| formula | space group | theory | atomic volume [A^3/atom] | lab value |
|---|---|---|---|---|
| orthorhombic YIn2Sc3Pd6 | Immm | DFT (r2SCAN) | 18.2 | - |
| KFeS3 | R-3m | DFT (r2SCAN) | 21.4 | - |
| W4MnCr7Ge2Si2 | Fmm2 | MACE-MPA-0 (machine-learned potential) | 13.1 | - |
| tetragonal NaAuC2 | P4/mmm | DFT (LDA) | 16.8 | - |
| HfTiV2Mo8 | Pmm2 | PET-OMat-S (machine-learned potential) | 16.9 | - |
| La4Cd2Zn2Sb3PO4 | Fmm2 | MACE-MPA-0 (machine-learned potential) | 21.6 | - |
| monoclinic Cu2ZrS3 | C2/m | SevenNet-l3i5 (machine-learned potential) | 18.9 | - |
| monoclinic Zr2NiGeSi | C2/m | DFT (r2SCAN) | 16.4 | - |
| cubic beryllium telluride (BeTe) | F-43m | DFT (PBEsol) | 22.0 | - |
| triclinic Cu3SbTe2S2 | P1 | DFT (r2SCAN) | 23.3 | - |
| orthorhombic Ru3CoAl4 | Fmmm | DFT (r2SCAN) | 12.8 | - |
| tetragonal SnGeC4Si2 | I-4 | DFT (r2SCAN) | 12.0 | - |
| trigonal SrMg2P2O8 | P-3 | SevenNet-0 (machine-learned potential) | 14.7 | - |
| orthorhombic MgHg3STe3 | Amm2 | hybrid DFT (HSE06) | 32.4 | - |
| hexagonal Ti4NiGaN2 | P-6m2 | PET-OMat-S (machine-learned potential) | 12.5 | - |
| LiLa2O3H | Immm | hybrid DFT (HSE06) | 12.3 | - |
| trigonal CdAt2 | P-3m1 | rev-vdW-DF2 | 38.8 | - |
| Sn3Se2S4 | P-1 | PET-OMat-S+D3(BJ) (machine-learned potential) | 23.8 | - |
| hexagonal Ca2MgRh3 | P63/mmc | MACE-MPA-0 (machine-learned potential) | 19.1 | - |
| hexagonal MgMnZn4Se6 | P-6 | DFT (r2SCAN) | 23.2 | - |
| monoclinic Ag2Al2SO3 | C2 | hybrid DFT (HSE06) | 14.7 | - |
| monoclinic Ca2RuSi2 | C2/m | DFT (PBEsol) | 20.1 | - |
| monoclinic TaTiVSnS8 | P2/m | DFT (LDA) | 18.4 | - |
| Sc2GeTe | R3m | DFT (PBEsol) | 22.7 | - |
| orthorhombic NbPtSi | Pnma | MACE-MPA-0 (machine-learned potential) | 15.2 | volume = 15.00 Å³/atom (diffraction) |
| trigonal Mo2CoNi2Si4 | P-3m1 | SevenNet-l3i5 (machine-learned potential) | 14.0 | - |
| Sc3Pd2Zn | P4/mmm | DFT (PBEsol) | 17.6 | - |
| NaCdSbS3 | C2/c | SOGGA | 21.9 | - |
| tetragonal Sr8Ag | I4/mmm | PET-OMat-S (machine-learned potential) | 48.6 | - |
| LiCrBr4 | P2/m | vdW-DF-C09 | 23.4 | - |
| monoclinic Lu2SiCl2 | C2/m | SevenNet-l3i5+D3(BJ) (machine-learned potential) | 23.9 | - |
| Ca2PtRhSi2 | P21/m | DFT (r2SCAN) | 19.8 | - |